Computed values

| Compound | Symmetry | System | Theory | Result | experimental value |
|---|---|---|---|---|---|
| ZnCdMgO3 | P3m1, #156 | - | HSE06@PBE | calculated largest spacing between adjacent energy levels near the Fermi level 2.520 eV; calculated energy gap between occupied and unoccupied states 2.520 eV | - |
| Al4TaNb3O16 | Immm | - | HSEsol | calculated largest spacing between adjacent energy levels near the Fermi level 2.922 eV; calculated energy gap between occupied and unoccupied states 2.922 eV | - |
| HfSn3O8 | Pmmm | P substituting for O (site 3 of 4), 1 in 16 | HSE06@PBE | calculated largest spacing between adjacent energy levels near the Fermi level 1.262 eV; calculated energy gap between occupied and unoccupied states 1.262 eV; total spin magnetic moment of the cell 1 μ_B; max. atomic spin moment ms 0.271 μ_B | - |
| SnHfO4 | P-3m1, #164 | P on the O site (next to 3 Sn), substituted fraction x = 1/16 | PBE+D3(BJ) | calculated largest spacing between adjacent energy levels near the Fermi level 1.461 eV; calculated energy gap between occupied and unoccupied states 0.000 eV | - |
| AlInPAs | Pmm2, #25 | Si on the Al site, substituted fraction x = 1/8 | PBEsol | calculated largest spacing between adjacent energy levels near the Fermi level 0.875 eV; calculated energy gap between occupied and unoccupied states 0.000 eV | - |
| TlScS2 | P63/mmc, #194 | Sn on the Sc site, doped with 12.5% tin | PBE0 | calculated largest spacing between adjacent energy levels near the Fermi level 0.357 eV; calculated energy gap between occupied and unoccupied states 0.000 eV | undoped TlScS2 (P63/mmc): band gap 1.51 eV (optical) |
| ordered Mg0.5Zn0.5Se | P3m1, #156 | neutral Mg monovacancy, 36-atom host supercell | HSE06 | calculated largest spacing between adjacent energy levels near the Fermi level 2.225 eV; calculated energy gap between occupied and unoccupied states 0.197 eV; total spin magnetic moment of the cell 2 μ_B; max. atomic spin moment ms 0.299 μ_B | - |
| Co2ZnS4 | I41/amd, #141 | Al on the Zn site, substituted fraction x = 1/4 | LDA | calculated largest spacing between adjacent energy levels near the Fermi level 0.306 eV; calculated energy gap between occupied and unoccupied states 0.000 eV | - |
| diamond cubic Si | Fd-3m, #227 | - | PBE+D2 | calculated largest spacing between adjacent energy levels near the Fermi level 0.557 eV; calculated energy gap between occupied and unoccupied states 0.557 eV | band gap 1.1 eV (diamond structure, 0 K) |
| Al2Ga3P4As | Imm2, #44 | neutral Ga monovacancy (next to 2 As and 2 P), 30-atom host supercell | LDA | calculated largest spacing between adjacent energy levels near the Fermi level 0.949 eV; calculated energy gap between occupied and unoccupied states 0.000 eV | - |
| ZrSiC2 | P63mc, #186 | - | PBEsol | calculated largest spacing between adjacent energy levels near the Fermi level 0.776 eV; calculated energy gap between occupied and unoccupied states 0.776 eV | - |
| PbLa2S4 | I-42d, #122 | Sb on the Pb site, substituted fraction x = 1/4 | HSE06@PBE | calculated largest spacing between adjacent energy levels near the Fermi level 1.590 eV; calculated energy gap between occupied and unoccupied states 0.970 eV; total spin magnetic moment of the cell 1 μ_B; max. atomic spin moment ms 0.247 μ_B | - |
| rhombohedral Al4C3 | R-3m | under -1.5% of biaxial strain in the (0001) plane | LDA | calculated largest spacing between adjacent energy levels near the Fermi level 1.291 eV; calculated energy gap between occupied and unoccupied states 1.291 eV | unstrained Al4C3 (R-3m): band gap 3.0 eV (approximate value) |
| NbKO3 | Amm2, #38 | W on the Nb site, doped with 16.7% tungsten and biaxially strained by -1% in the (100) plane | r2SCAN | calculated largest spacing between adjacent energy levels near the Fermi level 1.893 eV; calculated energy gap between occupied and unoccupied states 0.000 eV | - |
| PbCdI4 | P3m1 | - | mBJ | calculated largest spacing between adjacent energy levels near the Fermi level 2.739 eV; calculated energy gap between occupied and unoccupied states 2.739 eV | - |
| β-NaS | - | neutral S monovacancy, 32-atom host supercell | PBE | calculated largest spacing between adjacent energy levels near the Fermi level 1.486 eV; calculated energy gap between occupied and unoccupied states 1.486 eV | - |